DFT-r2SCAN predicts that Ba₃In₂O₆ (space group I4/mmm) has a volume of 17.4 Å³ per atom. When it is measured, the volume is 17.33 Å³/atom (diffraction).

DFT-PBE predicts that LaNi₂B₂C₂ (space group I4/mmm) has a volume of 11.9 Å³ per atom.

r2SCAN+rVV10 gives defect chalcopyrite zinc indium selenide (remark: without LO-TO splitting) a top optical phonon of 220 cm⁻¹.

PBEsol, for the best-conducting or the mean polarisation predicts that HfTaB₄ (space group Immm) (wavelength: 633, thickness: 10) (remark: above a zero of ε1 at 2.69 eV that is too damped to count) has an energy of the lowest plasmon for the best-conducting or the mean polarisation of 22.76 eV.

DFT-r2SCAN gives V₃Sn (space group Cmcm) a density of 7.20 g/cm³, an energy above competing phases of 52 meV/atom, a cohesive energy of 4.41 eV/atom and a states at Fermi level of 0.76 per eV per atom.

time-dependent r2SCAN gives URu₃B (space group Pm3̄m) a main peak of electron energy loss by TDDFT of 30.8 eV.

DFT-r2SCAN predicts that BaAlH₅ (space group Pna2₁) has a computed band gap of 3.18 eV.

PBEsol against the same structure predicts that barium silicide (space group P6/mmm) (compare: structure) has an energy in PBEsol above the lower structure in its try's report of -14 meV per atom.

DFT (LDA) predicts that Ca₃Ga₄MoO₁₂ (space group Ia3̄) has a volume of 11.4 Å³ per atom.

DFT-r2SCAN gives the WNiP₂ (0001) surface (space group P6₃/mmc) (no spin) a surface energy of 1.86 J/m².

r2SCAN+rVV10 gives Rb₂GeOS₂ (space group C2/m) a density of 3.29 g/cm³, an energy above competing phases of 11 meV/atom and a cohesive energy of 3.87 eV/atom.

DFT-r2SCAN predicts that benitoite-type KZnP₃O₉ has a density of 3.03 g/cm³, an energy above competing phases of 12 meV/atom and a cohesive energy of 5.02 eV/atom.

r2SCAN+rVV10 gives samarium(III) oxyiodide (space group P4/nmm) a density of 6.60 g/cm³ and an energy above competing phases of -205 meV/atom.

DFT-r2SCAN gives KMg4As3 (space group P4/mmm) a volume of 25.5 Å³ per atom.

r2SCAN, averaged at 300 K predicts that KCd4P3 (space group R-3m) has a mean hole mass of 0.48 mₑ.

RPBE gives Li₃(N₃)Br₂ (space group C2/m) (compare: mixture) a volume in RPBE of 18.35 Å³ per atom and a formation energy in RPBE of -0.732 eV per atom.

DFT-r2SCAN gives CaGa₂Br₅Cl (space group P2₁2₁2₁) (window: 120 400) a strongest Raman line between 120 and 400 cm⁻¹ of 180 cm⁻¹, a scattering efficiency of the strongest Raman line between 120 and 400 cm⁻¹ of 258.1 10⁻⁹ per cm and steradian, a scattering efficiency of all the Raman lines between 120 and 400 cm⁻¹, longitudinal ones aside of 625.0 10⁻⁹ per cm and steradian, a share of the strongest Raman line between 120 and 400 cm⁻¹ in the spectrum's area of 27 % and a highest vibration at Γ, without the longitudinal shift of 341 cm⁻¹.

DFT-HSE06 gives TlCuSe (space group Pnma) a computed band gap of 0.94 eV. Experimentally, TlCuSe (P4/nmm) has a band gap of 0.56 eV (polycrystal, doped, Arrhenius fit of Hall carrier density).

an optimally tuned hybrid (PBE-based, with a spin-orbit correction) predicts that Rb₂PdC₂ (space group P3̄m1) has a computed excess of the least direct gap over the band gap, by the optimally tuned hybrid of 0.00 eV.

DFT-r2SCAN predicts that RaAcPt₂ (space group Pmn2₁) has an energy of formation of -0.98 eV per atom.

DFT-r2SCAN predicts that Lu₅YPd₄ (space group P4/mmm) has a volume of 22.4 Å³ per atom.

r2SCAN+rVV10 predicts that CaLaIrI (space group P3̄m1) has an energy of formation of -0.98 eV per atom.

DFT-r2SCAN predicts that Rb3Au3As2 (space group R-3m) has a volume of 30.4 Å³ per atom.

an independent-particle absorption spectrum (r2SCAN, shifted to HSE06's gap) predicts that vacancy-ordered double perovskite rubidium hexabromostannate(IV) has a photon energy at which absorption reaches 1 per μm of 2.87 eV, an electronic permittivity by independent particles of 3.40, a spread of the onset of absorption between polarisations of 0.00 eV and a computed height of the onset of absorption above the band gap of 0.52 eV.